According to DFT-r2SCAN, tetragonal Cr2WVN2 (space group P4mm) (remark: doubtful) has a density of states within about 0.2 eV of the Fermi level of 0.434 states/eV per atom.
At the DFT-PBEsol level, NbTa (space group Cmmm) shows a density of states within about 0.2 eV of the Fermi level of 1.380 states/eV per atom and a mean Fermi velocity of 5.381 10⁵ m/s.
At the DFT-PBEsol level, cubic perovskite NbSrO3 (space group Pm-3m) (-2.25% biaxial strain in the (001) plane) shows a volume of 12.6 Å³/atom. Experimentally, unstrained NbSrO3 (Pnma) has a volume of 13.07 Å³/atom (diffraction).
According to PBE+D3(BJ), ScB2Sb3 (space group P-6m2) has a volume of 22.6 Å³/atom.
According to PET-OMAD-S (machine-learned potential), zinc-blende SiGe has a volume of 21.2 Å³/atom.
At the PET-OMat-S (machine-learned potential) level, trigonal GeSi5 (space group P3m1) (+0.75% biaxial strain in the (0001) plane) shows a volume of 21.1 Å³/atom.
According to MACE-MPA-0 (machine-learned potential), Sc2InGaSiO8 (space group Cm) has a lowest optical phonon at the zone centre (negative if imaginary) of -87.18 cm⁻¹.
At the DFT-PBEsol level, W3Mo3B2P2 (space group Amm2) (-1% biaxial strain in the (001) plane) shows a longest distance from W to its first shell of neighbours of 3.040 Å and a strain normal to the (001) plane of 0.826 %.
At the DFT-PBEsol level, NiAs-type scandium monotelluride shows a lowest optical phonon at the zone centre (negative if imaginary) of 120.0 cm⁻¹.
At the MACE-MPA-0 (machine-learned potential) level, cubic InNb3N4 (space group Pm-3m) shows a formation energy of -0.46 eV/atom.
At the PET-OMat-S (machine-learned potential) level, orthorhombic silver gallium telluride (space group Aem2) shows a formation energy of -0.26 eV/atom. When AgGaTe2 (I-42d) is measured, the formation enthalpy is -140.2 kJ/mol.
At the DFT-PBEsol level, CsCl-type GaIr (remark: without LO-TO splitting) shows a highest zone-center phonon frequency of 183 cm-1.
At the DFT-PBEsol level, MgZnRh4O8 (space group F-43m) shows a volume of 11.1 Å³/atom.
According to PBE+D3(BJ), hexagonal germanium carbide (space group P63/mmc) has a density of 3.968 g/cm³, a mean distance to the nearest neighbour of 1.864 Å, a lattice constant a of 3.229 Å, a lattice constant c of 7.847 Å and a mean distance from the Ge site to its 3 nearest neighbours of 1.864 Å.
At the DFT-PBE level, tetragonal Ga2AlN2As (space group I-4m2) shows a formation energy of -0.44 eV/atom.
According to GFN1-xTB (tight binding), orthorhombic VMo3S8 (space group Pmm2) (+1% biaxial strain in the (010) plane) (remark: doubtful: it relaxed to a cell whose proportions differ from the given one's by over 8%) has a volume of 17.5 Å³/atom.